First-principles data

Q: What does r2SCAN+SOC give for C8H3Cl2FN2 (space group P2_1/c, no. 14)?
A: The energy separation of the spin-split valence bands is 0.00 meV, the VB spin-splitting coefficient α is 0.00 eV Å, the conduction band spin-splitting energy is 0.00 meV and the k-linear conduction-band spin-splitting coefficient is 0.00 eV Å.

Q: What does DFT (r2SCAN) give for Ta4Fe7Si6 (space group Im-3m, no. 229)?
A: The Fermi-level density of states is 0.27 per eV per atom.

Task: estimate the DFT (r2SCAN) result for Hf12TiAl3 (space group P4/mmm, no. 123).
Answer: interband imaginary permittivity ε″ at 0.5 eV 83, interband imaginary permittivity ε″ at 0.75 eV 63, interband imaginary permittivity ε″ at 1 eV 51, interband imaginary permittivity ε″ at 1.25 eV 44, interband imaginary permittivity ε″ at 1.5 eV 32 and interband imaginary permittivity ε″ at 2 eV 23

Q: What does DFT (r2SCAN) give for RbInP2O7 (rubidium indium pyrophosphate) (space group P2_1/c, no. 14)?
A: The effective mass of electrons is 0.52 mₑ.

Task: estimate the hybrid DFT (HSE06) result for HfNiIrIn (space group F-43m, no. 216).
Answer: max abs(m) in Ni atomic spheres 0.98 μ_B

Task: estimate the DFT (r2SCAN) result for TaFeNiPt (space group Pmmm).
Answer: heat of formation -0.3 eV per atom

Task: estimate the r2SCAN+rVV10 result for La5InTe8 (space group I-4, no. 82).
Answer: electron density-of-states effective mass 0.65 mₑ, effective density of states in the conduction band at 300 K 1.3e+19 cm^-3, energy difference between the first and second conduction bands 0.10 eV, effective mass (holes) 0.74 mₑ, DOS effective mass m*_DOS (holes) 1.2 mₑ and 300 K effective density of valence-band states N_V 3.4e+19 cm^-3

Task: estimate the r2SCAN+rVV10 result for Na2Tl3I3Br2 (space group I4/mmm).
Answer: average volume per atom 39 Å3/atom

Task: estimate the DFT (r2SCAN) result for KS2O3 (potassium tetrathionate) (space group Cc, no. 9).
Answer: mean net atomic charge of K from Bader analysis 0.90 e, mean net atomic charge of S from Bader analysis 1.64 e and mean net atomic charge of O from Bader analysis -1.39 e

Task: estimate the DFT (r2SCAN) result for orthorhombic SrIrO3.
Answer: bulk modulus B_0 189 GPa
Experimentally, it has a bulk modulus of 187.1 GPa.

Q: What does DFT (r2SCAN) give for Y2NiS (space group Cmcm, no. 63)?
A: The interband imaginary permittivity ε″ at 3 eV is 6.3 and the interband imaginary permittivity ε″ at 5 eV is 4.8.

Q: What does DFT (r2SCAN) give for Ti2AuB2 (space group Cmmm, no. 65)?
A: The interband imaginary permittivity ε″ at 3 eV is 12 and the interband imaginary permittivity ε″ at 5 eV is 9.2.

Q: What does DFT (r2SCAN) give for Mg5VRh6 (space group Cmmm, no. 65)?
A: The ⟨V_Bader⟩(Mg) is 5.1 Å3, the ⟨V_Bader⟩(V) is 9.7 Å3 and the ⟨V_Bader⟩(Rh) is 23.1 Å3.

Task: estimate the hybrid DFT (HSE06) result for Ba6Nb2O11 (space group P1, no. 1).
Answer: calculated VBM–CBM gap 4.9 eV

Q: What does r2SCAN+U shifted to the HSE06 gap give for NaPuVF6 (space group P-31c, no. 163)?
A: The calculated blueshift of the absorption onset from the bandgap is 0.06 eV, the E_onset (direct absorption, α = 10/μm) is 2.85 eV, the absorption coefficient at 589 nm from direct transitions is 0.00 per μm and the theoretical maximum power conversion efficiency of a 0.5 μm thick solar cell from direct absorption is 5.9 %.

Q: What does DFT (r2SCAN) give for AuRh2S4 (space group Fd-3m, no. 227)?
A: The Fermi-level density of states is 0.77 per eV per atom.